Calculated properties

Bi4Se3O4 in No. 38 was studied in HSE12+SOC, where its computed VBM–CBM gap equals 1.04 eV.
Within N12, BaN3Cl in No. 11 is found to have a cell volume per atom of 19.2 A^3/atom.
chalcopyrite MgSiN2 in No. 122 (under 20 GPa) was studied in PET-MAD-S 1.6+D3(BJ) (machine-learned potential), where its lowest zone-center optical phonon frequency (negative if imaginary) equals 316.9 cm⁻¹, its mean κ_lat (T = 300 K) equals 67.83 W/mK, its basal-plane (⊥ c) lattice thermal conductivity at T = 300 K equals 70.95 W/mK, its c-axis phonon thermal conductivity κ_ph at T = 300 K equals 61.57 W/mK and its κ_l,avg (300 K, no isotope scattering) equals 71.75 W/mK. Experiment gives MgSiN2 (Pna21) at ambient pressure a thermal conductivity of 23 W/(m K) (polycrystal, 300 K).
HfRhNiCu in Pmmm was studied in PBEsol, where its incompressibility equals 200 GPa.
Within r2SCAN-L, RhIr2Al3 in No. 123 is found to have a formation energy of -1.01 eV per atom.
τ-MnAl in No. 123 was studied in LDA (remark: doubtful: it relaxed to a cell whose proportions differ from the given one's by over 8%), where its cell volume per atom equals 12.2 A^3/atom.
Within HSE06, Sn5GeSe6 in C2/m (remark: doubtful: it includes the strain energy of another functional's geometry) is found to have a formation energy of -0.34 eV per atom.
Within r2SCAN, MgZn2O3 in No. 119 (-2% equibiaxial strain in (001)) is found to have an ε_⊥ (normal to the (001) plane) of 3.013 %.
Ta2V in No. 129 was studied in rVV10, where its N(E) within ~0.4 eV of E_F equals 1.423 states/eV per atom.
MgZnIn4O8 in No. 216 (uniaxial strain ε = -0.75% along [111]) was studied in r2SCAN, where its unit-cell edge length a equals 8.926 angstrom, its mass per unit volume equals 6.324 g/cc, its mean nearest-neighbor separation equals 2.067 angstrom, its shortest O nearest-neighbour distance equals 2.017 angstrom, its longest O–X distance (X = first-shell neighbor) equals 2.184 angstrom and its ⟨ε_⊥⟩ equals 0.216 %.
ordered MgSe0.75Te0.25 in No. 8 (uniaxial strain ∥ [010]: +1%, transverse dimensions constant) was studied in LDA, where its E_strained − E_unstrained equals 0.571 meV/atom and its uniaxial normal stress (compression negative) equals 0.657 GPa.
Within MACE-MPA-0 (machine-learned potential), AgIn2NiBi2 in No. 22 is found to have a cell volume per atom of 23.3 A^3/atom.
Within r2SCAN, Zr2TaN3 in Immm is found to have a formation energy of -1.62 eV per atom.
Within PBEsol, HfNbTi2C4 in Pmm2 is found to have a Debye temperature derived from elastic moduli of 739.8 K.
Within r2SCAN, Ti2Pd3Ag in P4mm is found to have a mass per unit volume of 9.269 g/cc, a mean nearest-neighbor separation of 2.684 angstrom, a unit-cell edge length a of 3.297 angstrom, a unit-cell parameter c of 8.616 angstrom and an average Ti-site bond length (10 nearest neighbors) of 2.754 angstrom.
Within r2SCAN+SOC, Lu2AsTe in No. 160 is found to have a formation energy of -1.53 eV per atom.